Computed values

HSE run on rhombohedral La5SeP4 [#166] finished: calculated E_gap = 0.00 eV
rMGGAC run on tetragonal Ru2PtAl3 [#123] finished: density of states N(E) averaged over approximately EF ± 0.2 eV = 0.382 states/eV per atom
r²SCAN run on orthorhombic FeSeO4 [#63] (remark: not the ground state) finished: heat of formation = -0.95 eV atom⁻¹
PET-OMat-S (machine-learned potential) run on rhombohedral Pb3Si4C3 [#160] finished: heat of formation = 0.75 eV atom⁻¹
GGA-PBEsol run on monoclinic Lu4AlSiNO8 [#14] (remark: without LO-TO splitting) finished: top zone-centre optical mode = 1029 cm⁻¹
r²SCAN+D3(BJ) run on triclinic C6H6In2F2O4 [#2], pressurized to 1 GPa finished: average volume per atom = 10.2 A^3/atom
GGA-PBEsol run on hexagonal NiCN2 [#194] finished: D_calc = 4.554 g/cm^3, mean nearest-neighbor separation = 1.439 angstrom, lattice constant a = 3.016 angstrom, c = 9.136 angstrom, Ni-site bond length averaged over the 6 nearest neighbours = 2.029 angstrom; vs observed: a = 3.153, c = 9.272 Å (293 K, diffraction)
GLLB-SC run on monoclinic C9H10As2 [#4] finished: orientationally averaged effective hole mass (harmonic average) = 5.545 mₑ
GGA-PBEsol run on monoclinic Pb3O2Br2 [#12] finished: average volume per atom = 25.1 A^3/atom; vs observed: Pb3O2Br2 (Pnma): volume 25.20 Å³/atom (diffraction)
r²SCAN run on CsCl-type RhIn [#221] finished: average volume per atom = 16.5 A^3/atom; vs observed: volume 16.32 Å³/atom (diffraction)
GGA-PBEsol run on ScFeC2 [Amm2] finished: lowest optical-branch frequency at the BZ center (negative for an imaginary mode) = 237.8 cm⁻¹
HSE03 run on trigonal CdHg2ZnS4 [#156] finished: calculated E_gap = 0.94 eV
HSE run on orthorhombic AuPd3 [#65], pressurized to 6 GPa (remark: doubtful: it relaxed to a cell whose proportions differ from the given one's by over 8%) finished: density of states N(E) averaged over approximately EF ± 0.2 eV = 0.914 states/eV per atom, ⟨vF⟩ = 3.640 10⁵ m/s
GGA-PBEsol run on FeSi-type CrGe, biaxial ε∥ = -3%, (001) plane finished: density of states N(E) averaged over approximately EF ± 0.2 eV = 0.927 states/eV per atom, spin polarization ratio near the Fermi energy = 28.18 %, maximum site-projected spin moment = 0.710 μB, total energy per atom referenced to zero strain = 28.11 meV atom⁻¹, mean in-plane stress σ∥ (positive = tensile) = -11.84 GPa
r²SCAN run on tetragonal Co4AgRu5 [#123] (remark: doubtful) finished: G_Hill = 78.25 GPa, E_Hill = 198.8 GPa, elastic stiffness coefficient c11 = 227.8 GPa, elastic stiffness coefficient c12 = 41.82 GPa, elastic stiffness coefficient c13 = 162.2 GPa, elastic stiffness coefficient c33 = 275.4 GPa
rev-vdW-DF2 run on cubic TiSe2 [#205] finished: B0 = 90 GPa